First-principles data

AM05 gives CuAl2-type CuIn2 an electronic density of states near the Fermi level (within about 0.4 eV) of 0.371 states/eV per atom.

BEEF-vdW gives Au2Ni3Ti [Cmmm] (on the lattice of TiPd3Au2) an electronic density of states near the Fermi level (within about 0.2 eV) of 0.621 states/eV per atom.

PBEsol gives LuV4Cu3O12 [Im-3] an electronic density of states near the Fermi level (within about 0.4 eV) of 0.386 states/eV per atom, an electron spin polarization in an energy window around E_F of 15.89 % and a maximum atom-resolved spin moment of 0.196 Bohr magnetons.

r2SCAN gives VCa3N3 [Cmcm] a cell volume per atom of 15.9 Å³/atom. When VCa3N3 (Cmcm) is measured, the volume is 16.04 Å³/atom (diffraction).

HSE06+D3(BJ) predicts that Ga2O3 [Pnma] (+2.25% uniaxial strain along [100]) has a computed minimum direct band gap of 3.444 eV. Measurements on unstrained Ga2O3 (β, C2/m) find a smallest direct gap of 4.9 eV (ARPES).

WC gives AgSnBi2Te4 [P2/m] (remark: doubtful: it includes the strain energy of another functional's geometry) a ΔE_f of -0.14 eV per atom.

optB88-vdW gives a two-dimensional structure of NbO2 a work function Φ of 5.79 eV.

r2SCAN gives PdGa6 [P4/mmm] an electronic density of states near the Fermi level (within about 0.2 eV) of 0.309 states/eV per atom.

LDA gives Ti3NbSe3Te5 [P3m1] an electronic density of states near the Fermi level (within about 0.4 eV) of 0.687 states/eV per atom.

PET-MAD-S 1.6+D3(BJ) (machine-learned potential) predicts that BiAuTe [C2/c] (+0.8% biaxial strain in the (001) plane) (remark: doubtful: it relaxed to a cell whose proportions differ from the given one's by over 8%) has a cell volume per atom of 27.7 Å³/atom.

LDA gives SnGeGa4Se8 [R3m] an electronic density of states near the Fermi level (within about 0.4 eV) of 0.367 states/eV per atom.

r2SCAN gives Cd10Au3AgMg2 [Cm] a cell volume per atom of 20.3 Å³/atom.

r2SCAN predicts that Ga2CoLa [Cmcm] has a cell volume per atom of 19.6 Å³/atom.

evGW@r2SCAN gives Al2MgSe4 [R-3m] a computed minimum direct band gap of 3.126 eV.

PET-OMat-S (machine-learned potential) predicts that Al3GaB2N6 [P3m1] (at 5 GPa) has a cell volume per atom of 9.1 Å³/atom.

rev-vdW-DF2 gives BSF [Amm2] (remark: doubtful: two programs disagree under rev-vdW-DF2) a cell volume per atom of 17.4 Å³/atom.

AM05+U predicts that Cu2B2S3Se [Pc] has a strong-absorption edge at α = 10 × 10⁴ cm⁻¹ of 3.151 eV, a reflectivity at 589 nm of 27.21 %, a real part of the complex refractive index at 589 nm of 3.181, an imaginary part of the refractive index at 589 nm of 0.001, a real part of the complex refractive index at 193 nm of 2.194 and an imaginary part of the refractive index at 193 nm of 1.697.

PBEsol gives Pt2Rh3Co3 [Pmm2] a ρ of 13.97 g/cm3, an avg. NN distance r_NN of 2.612 Å, a unit cell dimension a of 4.252 Å, a b-axis length of 5.315 Å, a cell length c of 4.606 Å and an avg. NN distance at the Rh site (12 neighbors) of 2.642 Å.

MACE-MPA-0 (machine-learned potential) gives Ge2CdS2Te [P-3m1] (remark: without LO-TO splitting) a top zone-centre optical mode of 227 cm⁻¹.

HSE06 gives TiScY2O6 [R-3] a net magnetic moment μ of 0.10 μB/atom.

r2SCAN+rVV10 gives RuNb3 [P4/mmm] an electronic density of states near the Fermi level (within about 0.2 eV) of 0.511 states/eV per atom and a ⟨v_F⟩ of 5.822 10⁵ m/s.

r2SCAN predicts that PdGa4 [Ccce] (remark: doubtful) has an electronic density of states near the Fermi level (within about 0.2 eV) of 0.321 states/eV per atom.

HSE06 predicts that ZrSc2Pt3Hg3 [Amm2] has a computed energy band gap of 0.00 eV.

LDA gives La7YO12 [Pm] (at 6 GPa) a computed minimum direct band gap of 2.524 eV.